Compound	Symmetry	System	Method	Remark	Result	observed
TiAl2	I41/amd	+0.75% biaxial strain in the (001) plane	rMS-RPBEl	-	density of states within about 0.4 eV of the Fermi level 0.436 states/eV per atom	-
Co9AuSn2	P-3m1	-	DFT (PBEsol)	-	density of states within about 0.4 eV of the Fermi level 1.360 states/eV per atom; spin polarisation near the Fermi level -69.19 %; largest spin moment on one atom 1.835 μB	-
VW2S4Se2	P3m1	magnetic ordering: ferromagnetic	rev-vdW-DF2	-	density of states within about 0.4 eV of the Fermi level 0.217 states/eV per atom; spin polarisation near the Fermi level 0.31 %; largest spin moment on one atom 0.731 μB	-
Sc3InGaN5	Imm2	-4.5% biaxial strain in the (001) plane	DFT (PBEsol)	-	volume 10.5 Å³ per atom	-
LaSH	P-6m2	-	DFT (PBEsol)	-	hole mass (harmonic mean over directions) 0.405 m_e; shear modulus (Hill average) 54.54 GPa; Young's modulus (Hill average) 135.3 GPa; elastic constant C11 171.7 GPa; elastic constant C12 61.83 GPa	-
LuInSn2	P4/nmm	-	DFT (PBEsol)	-	lowest optical phonon at the zone centre (negative if imaginary) 36.67 cm⁻¹	-
TiSc2SrO6	P4/mmm	-	PBEsol+DMFT	-	largest lasting moment of a d shell in the paramagnet 0.000 μB; largest instantaneous moment of a d shell 1.188 μB	-
Ca2As2O7 (calcium pyroarsenate)	P-1	-	hybrid DFT (HSE06)	-	calculated smallest direct gap 5.562 eV; median energy of the optical transitions 11.90 eV	-
Ni4CuAl3	P4/mmm	-	DFT (r2SCAN)	-	formation energy -0.54 eV per atom	-
BaPtO3	Cmcm	-	DFT (LDA)	-	hole mass (harmonic mean over directions) 1.527 m_e	-
CaAl2S4	I422	-0.8% uniaxial strain along [100]	DFT (PBEsol)	-	lowest optical phonon at the zone centre (negative if imaginary) 74.94 cm⁻¹; mean electronic relative permittivity 5.294; long-wavelength refractive index (mean over directions) 2.301	-
Ta4VW5	P4/mmm	-	r2SCAN+rVV10	-	volume 16.2 Å³ per atom	-
Zn2Cu4MnMg	P4/mmm	-	PET-OMat-S (machine-learned potential)	-	elastic constant C44 76.02 GPa; Poisson's ratio (Hill average) 0.361; longitudinal speed of sound in a polycrystal 4.445 km/s; transverse speed of sound in a polycrystal 2.070 km/s; elastic Debye temperature 292.0 K	-
Ca4Cs4AsPSb2	Ama2	-	PET-OMat-S+D3(BJ) (machine-learned potential)	-	transverse speed of sound in a polycrystal 1.612 km/s; elastic Debye temperature 158.5 K	-
C6Al2Cl10N2S4	P-1	at a pressure of 1.5 GPa	HSE06+D3(BJ)	doubtful	electron effective mass 1.98 electron masses	-
Zn5Se4Te	Immm	-	DFT (PBEsol)	-	volume 19.2 Å³ per atom	-
Ru2NiAl	Fm-3m	-	DFT (PBEsol)	-	lowest optical phonon at the zone centre (negative if imaginary) 148.3 cm⁻¹	-
YbPd2Pt	P4/mmm	-	DFT (PBEsol)	-	lowest optical phonon at the zone centre (negative if imaginary) 104.4 cm⁻¹	-
Bi2S3 (bismuth(III) sulfide)	P21/m	constrained to the Bi2Se3 lattice	PBEsol0	-	calculated smallest direct gap 2.530 eV; median energy of the optical transitions 4.723 eV	Bi2S3 (Pnma): smallest direct gap 1.7 eV (electrodeposited film)
GaLi3Te4	I-42m	-	DFT (r2SCAN)	doubtful: two programs disagree under PBEsol	mean distance from the Li site to its 4 nearest neighbours 2.741 Å	-
C22F14 (perfluoropentacene)	C2/m	at a pressure of 4 GPa	DFT (LDA)	-	volume 9.8 Å³ per atom	C22F14 (C2/m) at ambient pressure: volume 12.50 Å³/atom (diffraction)
Ni2MnZr	Pmmm	-	DFT (PBEsol)	not the ground state	density 8.296 g/cm³; mean distance to the nearest neighbour 2.633 Å; lattice constant a 3.645 Å; lattice constant b 3.802 Å; lattice constant c 3.807 Å; mean distance from the Ni site to its 12 nearest neighbours 2.653 Å	-
ZnCu2Mn	P4/mmm	-	DFT (r2SCAN)	-	density of states within about 0.4 eV of the Fermi level 0.421 states/eV per atom; largest spin moment on one atom 3.731 μB	-
RhV	Pmma	-	AM05	doubtful: it includes the strain energy of another functional's geometry	formation energy -0.34 eV per atom	-
Ga2In3P2As3	Cm	-	DFT (PBEsol)	-	formation energy -0.24 eV per atom	-
HgV	P21/m	-	DFT (r2SCAN)	doubtful	density of states within about 0.2 eV of the Fermi level 0.875 states/eV per atom	-
Cu5Pt3	Cmmm	-	SevenNet-l3i5 (machine-learned potential)	without LO-TO splitting	highest zone-center phonon 224 cm⁻¹	-
ZrLiCsF6	P312	(0001) in-plane biaxial strain of +3%	DFT (r2SCAN)	-	calculated smallest direct gap 7.515 eV	-
MgNi7	Fm-3m	-	WC	-	calculated band gap 0.00 eV	-
Cu3BaO4	Cmmm	-	DFT (PBEsol)	doubtful	largest spin moment on one atom 0.186 μB	-
Tl3AuTi4	P4/mmm	-	SevenNet-l3i5 (machine-learned potential)	doubtful: it relaxed to a cell whose proportions differ from the given one's by over 8%	shear modulus (Hill average) 16.71 GPa; Young's modulus (Hill average) 47.36 GPa; elastic constant C11 125.4 GPa; elastic constant C12 74.55 GPa; elastic constant C13 90.15 GPa; elastic constant C33 99.49 GPa	-
In2ZnGeAs4	I-42m	-	DFT (r2SCAN)	-	volume 25.4 Å³ per atom	-